Compound & Symmetry & Case & lab value & Method & Result \\
\hline
rhombohedral Bi$_{2}$Te$_{3}$ & R$\bar{3}$m & - & smallest direct gap 0.18 eV & HISS & theoretical min. direct gap 0.979 eV \\
ZrTeHBr & R3m & - & - & HSE06+D3 & theoretical min. direct gap 2.497 eV \\
2H-WSe$_{2}$ & P6$_{3}$/mmc & (0001)-plane biaxial strain: +4.5%, cell clamped out of plane & unstrained WSe2 (2H, P63/mmc): smallest direct gap 1.78 eV (single crystal, 117 K, A exciton series limit, n = 2 to 5, thickness above 200 nm, exciton absorption series) & hybrid DFT (HSE06) & theoretical min. direct gap 1.425 eV \\
Ca$_{4}$PbO$_{5}$ & I4 & in the unit cell of Sr$_{4}$PbO$_{5}$ & - & DFT (r2SCAN) & theoretical min. direct gap 3.378 eV \\
CuAu-ordered CuInS$_{2}$ & - & - & CuInS2 (chalcopyrite, I-42d): band gap 1.5 eV (298 K) & DFT (r2SCAN) & theoretical min. direct gap 0.324 eV \\
RbGaH$_{4}$ & F$\bar{4}$3m & (111)-plane biaxial strain: +1%, cell clamped out of plane & - & DFT (PBEsol) & theoretical min. direct gap 4.787 eV \\
Cu3TaS3Te & R3m & - & - & GW (G0W0@HSE06) & theoretical min. direct gap 3.320 eV \\
pyrite-type MgO$_{2}$ & - & -1.5% isotropic strain within the (001) plane & MgO2 (Pa-3): optical gap 4.41 eV (nanostructure, UV-Vis absorption) & HISS & theoretical min. direct gap 8.193 eV; E(ε) − E(0) 4.279 meV/atom; mean in-plane normal stress in the tension-positive convention -5.060 GPa \\
rutile GeO$_{2}$ & - & - & band gap 4.68 eV (rutile, 10 K, optical absorption) & QSGW & theoretical min. direct gap 5.446 eV \\
Sr$_{2}$SnO$_{4}$ & Cmce & - & optical gap 4.6 eV (roughly, at an unstated temperature, by optical absorption) & r²SCANh+SOC & theoretical min. direct gap 4.684 eV \\
Pb$_{3}$ZnS$_{3}$Te & R3m & - & - & HISS & theoretical min. direct gap 2.224 eV; reciprocal of the direction-averaged inverse hole effective mass 0.464 mₑ \\
Li$_{2}$O & P4$_{2}$/mnm & +1.5% axial strain in the [100] direction & - & PBEsol+D3(BJ) & theoretical min. direct gap 3.651 eV \\
zinc-blende HgS & - & -1% axial strain in the [001] direction & HgS (F-43m): optical gap 0.54 eV (film, absorption edge from transmission and reflection) & hybrid DFT (HSE06) & theoretical min. direct gap 0.389 eV; E(ε) − E(0) 0.420 meV/atom; longitudinal stress in uniaxial tension (+) or compression (−) -0.454 GPa \\
Ba$_{3}$MgO$_{4}$ & Cmmm & - & - & PBEsol+D3 & theoretical min. direct gap 1.560 eV \\
SrAgPO4 & I-4 & - & - & PBE0 & theoretical min. direct gap 5.177 eV \\
α-AgGaO2 & R-3m & -3% uniaxial strain along [0001] & unstrained AgGaO2 (β, cristobalite structure, Pna21): band gap 2.18 eV & hybrid DFT (HSE06) & theoretical min. direct gap 3.833 eV \\
CsCl-type CsI & Pm-3m & at 1 GPa & CsI (B2 (CsCl-type), Pm-3m) at ambient pressure: band gap 6.3 eV & r²SCAN0 & theoretical min. direct gap 6.130 eV \\
Mg$_{3}$VO$_{4}$ & P2/c & -3.6% isotropic strain within the (100) plane & - & GW (G0W0@r²SCAN) & theoretical min. direct gap 3.645 eV \\
Hf$_{2}$N$_{2}$Se & P6$_{3}$/mmc & -0.75% isotropic strain within the (0001) plane & - & LMBJ & theoretical min. direct gap 2.780 eV \\
H2 Pt1 Sr1 & R$\bar{3}$m & on the lattice of BaPtH2 & - & hybrid DFT (HSE06) & theoretical min. direct gap 2.201 eV \\
MgPb2S3 & Immm & - & - & B1WC & theoretical min. direct gap 1.969 eV \\
InGa4P2As3 & R3m & - & - & DFT (PBEsol) & theoretical min. direct gap 0.535 eV \\
La2O3 & R-3 & - & La2O3 (C-form, Ia-3): optical gap 5.6 eV (film, onset of strong absorption, UV absorption edge) & hybrid DFT (HSE06) & theoretical min. direct gap 5.156 eV \\
Sr$_{2}$ZrTiO$_{6}$ & C2/m & - & - & DFT (PBEsol) & theoretical min. direct gap 2.720 eV \\